DFT results

r2SCAN+D3(BJ) predicts that a neutral S vacancy (next to 3 W) in WVS4 (space group P-6m2) (24-atom cell) has an average outward displacement of the defect's nearest neighbors of -0.039 angstrom and a maximum displacement of a host atom from its unrelaxed position of 0.047 angstrom.

SCAN gives the (100) surface of In3PAs2 (space group C2) (12.6 Å film) a conduction band minimum below the vacuum level of 4.1 eV.

DFT-PBEsol predicts that indium replacing germanium in a sheet of germanium disulfide (GeS$_2$) (x_In = 25%) has an E$_{vac}$ − E$_F$ of 6.0 eV.

DFT-PBE predicts that a 2D form of Ga$_6$TeSe$_5$ (remark: doubtful) has an ionisation energy of 5.5 eV.

r2SCAN+rVV10 gives Al2B4PN5 (space group C222) (remark: doubtful: it includes the strain energy of another functional's geometry) an excess enthalpy over a mechanical mixture of I-4m2 AlB$_2$N$_3$ and I-4m2 AlB$_2$P$_3$ of 166.0 meV/atom.

DFT-r2SCAN gives Ga substituting for Si in SrAlSi (space group P-6m2) (1 in 8) a unit-cell edge length a of 4.268 angstrom, a c of 4.782 angstrom, a mean dopant-site bond length (CN = 3) of 2.456 angstrom and a change in average atomic volume of 0.904 %.

vdW-DF2 gives B2 NiMn a calculated bandgap energy of 0.0 eV. Experiment gives NiMn (L1_0, P4/mmm) a band gap of 0 eV (a metal, no gap).

DFT-PBE gives monoclinic KRbY$_2$Cd$_2$As$_4$ (space group Cm, monoclinic) (remark: doubtful: it includes the strain energy of another functional's geometry) a formation energy of -0.7 eV atom⁻¹.

DFT-PBE gives the (10-10) facet of anti-NiAs-type niobium nitride (slab thickness = 7.7 Å) an E$_{vac}$ − E$_F$ of 3.5 eV. Experiment gives NbN (phase not stated) a work function of 3.92 eV.

DFT-PBEsol predicts that a neutral cesium vacancy defect in tetragonal cesium superoxide (CsO$_2$) (space group I4/mmm, tetragonal) (-2% biaxial (001) strain, 24-atom supercell, Cs-rich conditions) has an E$_{form}$ of 3.5 eV.

DFT-r2SCAN predicts that silicon replacing arsenic in tetragonal SrCo$_2$As$_2$ (space group I4/mmm, tetragonal) (x_Si = 25%) has a density of states within about 0.4 eV of the Fermi energy of 0.517 states/eV per atom, a DOS spin polarization near E$_F$ of 13.13 %, a net spin magnetization integrated over the cell of 2.86 Bohr magnetons and a maximum site-projected spin moment of 0.755 Bohr magnetons.

DFT (LDA) predicts that iron replacing beryllium in hexagonal NaBeAs (space group P6$_3$/mmc, hexagonal) (site fraction 1/8) has a substitutional energy of 2.2 eV.

DFT-r2SCAN predicts that monoclinic KO$_3$Cl has a unit-cell edge length a of 4.636 angstrom, a length of lattice vector b of 5.561 angstrom, a c of 6.875 angstrom, a ρ$_{calc}$ of 2.413 g/cm3, a mean nearest-neighbour (NN) spacing of 1.748 angstrom and a β (conventional cell) of 107.9 °. Measurements on it find a = 4.657, b = 5.591, c = 7.099 Å (single crystal, single-crystal X-ray diffraction, on the paper's own axes) and a density of 2.338 g/cm³ (monoclinic, 293 K).

DFT-HSE06 predicts that the (100) facet of tetragonal Al$_5$As$_2$Sb$_3$ (space group I-4m2, tetragonal) (slab thickness = 4.2 Å) has a calculated lowest direct band-gap energy E$_{dir}$ of 1.979 eV.

PET-OMat-S (machine-learned potential) predicts that the (0001) facet of hexagonal Sr$_3$AlN$_3$ (space group P6$_3$/m, hexagonal) (slab thickness = 10.7 Å) has a surface energy σ of 0.5 J/m^2.

AM05 gives a neutral Ni vacancy (site 2 of 4) in Ni7Sn4 (space group P-6m2) (33-atom cell) a density of states within about 0.4 eV of the Fermi energy of 0.613 states/eV per atom.